First-principles data

* intermetallic TaW₂Nb₂ (space group No. 139), lattice fixed to that of TaW₂Mo₂: PBE+SOC density of states within about 0.2 eV of the Fermi level 0.721 states/eV per atom
* intermetallic W₂PtGa₅ (space group No. 123): GGA-PBEsol formation energy 0.11 eV per atom
* dysprosium nickel arsenide Dy₉Ni₂As₄ (space group No. 127): GGA-PBE volume 23.3 Å³ per atom
* manganese bromide MnBr₂, atomically thin sheet, lattice fixed to that of MnCl₂: r²SCAN (remark: without LO-TO splitting) highest zone-center phonon 255 cm⁻¹
* γ-GaSe (space group R3m), -1% biaxial strain in the (0001) plane: PBE+D3(BJ) electron effective mass 0.12 electron masses; vs experimental value: unstrained GaSe (phase not stated): electron mass 0.3 m_e (along c, direct-gap conduction band minimum)
* ordered Ge₀.₅Si₂.₅N₄ (space group No. 82), +3% isotropic strain within the (110) plane: PET-OMAD-S+D3(BJ) (machine-learned potential) volume 10.2 Å³ per atom
* barium zirconium titanium oxide Ba₃ZrTi₂O₉ (space group No. 123): GGA-PBEsol computed smallest direct gap 1.944 eV
* intermetallic Au₃In (space group No. 221): PBEsol+SOC density of states within about 0.2 eV of the Fermi level 0.321 states/eV per atom
* magnesium tin arsenide MgSnAs₂ (space group No. 156): revPBE bulk modulus 40 GPa
* In4Se3S (space group P3m1), +2.25% shear strain between [11-20] and [0001]: r2SCAN+D3(BJ) mean distance to the nearest neighbour 2.613 Å, shortest distance from S to its first shell of neighbours 2.550 Å, longest distance from S to its first shell of neighbours 2.551 Å
* L12 Ag₃In, at 10 GPa: GGA-PBEsol mean Fermi velocity 12.92 10⁵ m/s, Drude plasma energy (mean over directions) 8.767 eV, resistivity times mean free path, ρλ (mean over directions) 8.640 10⁻¹⁶ Ω m²
* ordered PbZr₀.₅Ti₀.₅O₃ (space group No. 25), -0.5% isotropic strain within the (001) plane: MACE-MPA-0 (machine-learned potential) (remark: doubtful: it relaxed to a cell whose proportions differ from the given one's by over 8%; without LO-TO splitting) highest zone-center phonon 745 cm⁻¹
* WSeTe, atomically thin sheet, under an in-plane biaxial strain of +2.4%: GGA-PBEsol (remark: doubtful) electron affinity 4.19 eV
* vanadium tantalum titanium carbide V₂TaTiC₄ (space group No. 12): PET-OMat-S (machine-learned potential) formation energy -0.62 eV per atom
* Co₄GeTi (space group No. 187): LDA density of states within about 0.2 eV of the Fermi level 1.112 states/eV per atom, largest spin moment on one atom 0.000 μB
* ordered W₀.₅Mo₀.₅ (space group No. 166): RPBE formation energy 0.40 eV per atom
* ordered Na₀.₂₅Li₀.₇₅H (space group No. 47): GGA-PBE mean electronic relative permittivity 3.826, long-wavelength refractive index (mean over directions) 1.956
* intermetallic ScAl₂ (space group No. 227), lattice fixed to that of ScCo₂: GGA-PBEsol density of states within about 0.2 eV of the Fermi level 0.586 states/eV per atom, shear modulus (Hill average) 162.1 GPa, Young's modulus (Hill average) 406.8 GPa, elastic constant C11 501.4 GPa, elastic constant C12 163.6 GPa, elastic constant C44 157.8 GPa
* Ga5AlAs6 (space group P3m1), +2.4% biaxial strain in the (0001) plane: GFN1-xTB (tight binding) volume 24.5 Å³ per atom
* ordered NbS₀.₅SeTe₀.₅ (space group No. 156), P3m1 configuration, 27% heteroatomic pairs: MACE-MPA-0 (machine-learned potential) (remark: doubtful: it includes the strain energy of another functional's geometry) energy relative to the P3m1 order with 8% unlike pairs -5.531 meV/atom
* SnCSi₆ (space group No. 111): rev-vdW-DF2 volume 19.0 Å³ per atom
* yttrium scandium indium nitride Y₂Sc₂InN₅ (space group No. 107), +2% isotropic strain within the (001) plane: HSE06 computed smallest direct gap 1.340 eV
* RuCo2NiSi8 (space group R3m), at 2.5 GPa: r²SCAN density of states within about 0.4 eV of the Fermi level 0.286 states/eV per atom
* trigonal Te, under uniaxial strain of -1% in the [11-20] direction: PBE+D3 volume 33.7 Å³ per atom; vs experimental value: unstrained Te (P3121): volume 33.99 Å³/atom (diffraction)
* W₃S₅Te, atomically thin sheet: HSE06 (remark: doubtful) ionization energy 5.38 eV
* WMoS4, sheet: GGA-PBEsol lowest optical phonon at the zone centre (negative if imaginary) 144.9 cm⁻¹
* GeSi₃C₃Sn (space group No. 8): GGA-PBE (remark: doubtful: it includes the strain energy of another functional's geometry) formation energy 0.49 eV per atom
* Ti₂Si₃C₅ (space group No. 160): r²SCAN (remark: doubtful) hole mass (harmonic mean over directions) 1.627 m_e
* LiNiOS (space group No. 160), at 16 GPa: GGA-PBE computed band gap 0.00 eV
* ordered Sc₀.₅Al₀.₅N (space group No. 166), +3% strain along [11-20], no Poisson relaxation: optB88-vdW hole mass (harmonic mean over directions) 0.492 m_e, energy relative to the unstrained cell 11.95 meV/atom, uniaxial stress, positive in tension 12.41 GPa
* smithsonite (ZnCO₃), under uniaxial strain of -2.4% in the [0001] direction: GGA-PBEsol static dielectric constant 10.0; vs experimental value: unstrained ZnCO3 (smithsonite, R-3c): static permittivity 9.5
* indium silver tin oxide InAgSn₂O₆ (space group No. 121): r²SCAN computed band gap 0.33 eV